First-principles data

Task: estimate the PBEsol result for scheelite-type calcium molybdenum oxide (space group I4_1/a).
Answer: V/N 12.8 Å3/atom
In the lab, it shows a volume of 12.98 Å³/atom (diffraction).

Q: What does r2SCAN give for RaMg2SeS2 (space group Immm)?
A: The electron effective mass m* is 0.42 m₀.

Task: estimate the r2SCAN result for ScAuS2 (space group P3m1) (remark: without LO-TO splitting).
Answer: highest optical phonon frequency at Γ 386 1/cm

Task: estimate the MACE-MPA-0+D3(BJ) (machine-learned potential) result for Ga2Al3As3Sb2 (space group Imm2) (biaxial ε∥ = +1.5%, (001) plane).
Answer: lowest zone-center optical phonon frequency (negative if imaginary) 53.44 1/cm

Task: estimate the PBEsol+DMFT result for dicalcium cuprate (space group Immm) (-3% [100] uniaxial strain).
Answer: largest screened d-shell local moment in the paramagnetic phase 0.754 Bohr magnetons and highest instantaneous on-site magnetic moment of the d electrons 0.906 Bohr magnetons

Task: estimate the PET-OMAD-S (machine-learned potential) result for HgZn3Te3S (space group Cm).
Answer: speed of sound (shear waves, polycrystal) 1.818 km s⁻¹ and θD from the mean sound velocity 201.6 K

Q: What does PBEsol give for SrMn2Cl6 (space group P-31m)?
A: The bulk modulus B is 37 GPa.

Q: What does MS0 give for BaTeWO6 (space group P3)?
A: The electron effective mass m* is 2.12 m₀.

Q: What does PBEsol give for Nb3Ru2Mo (space group Amm2)?
A: The V/N is 15.7 Å3/atom.

Q: What does r2SCAN give for BaSn2O3 (space group C2/c) (+2.25% shear strain between [001] and [010])?
A: The lowest zone-center optical phonon frequency (negative if imaginary) is 36.93 1/cm, the direction-averaged optical dielectric constant is 5.401 and the direction-averaged n(0) is 2.324.

Task: estimate the r2SCAN result for Tl3TaTe4 (space group I-43m) (remark: without LO-TO splitting).
Answer: highest optical phonon frequency at Γ 217 1/cm

Q: What does HSE06 give for MgBiO3 (space group R-3) (biaxial ε∥ = -1%, (10-10) plane)?
A: The c-axis length is 14.81 Å, the calculated density is 7.102 g/cm^3, the average nearest-neighbor distance is 2.059 Å, the shortest center-to-vertex distance in the Bi coordination polyhedron is 2.090 Å, the maximum distance from Bi to its first-shell neighbors is 2.343 Å and the out-of-plane strain ε⊥ for the (10-10) orientation is 0.754 %.

Task: estimate the MS2 result for Sc2PbZrO6 (space group R3).
Answer: theoretical band gap 3.27 eV

Task: estimate the BLYP+U result for NaGdSe2 (space group R-3m).
Answer: maximum atom-resolved spin moment 6.865 Bohr magnetons

Task: estimate the PET-OMat-S (machine-learned potential) result for Ga6As5Sb (space group P-4m2).
Answer: ΔHf -0.29 eV atom⁻¹

Q: What does r²SCAN+rVV10 give for Li4HgSb2 (space group R-3m) (remark: doubtful: it includes the strain energy of another functional's geometry)?
A: The ΔHf is -0.51 eV atom⁻¹.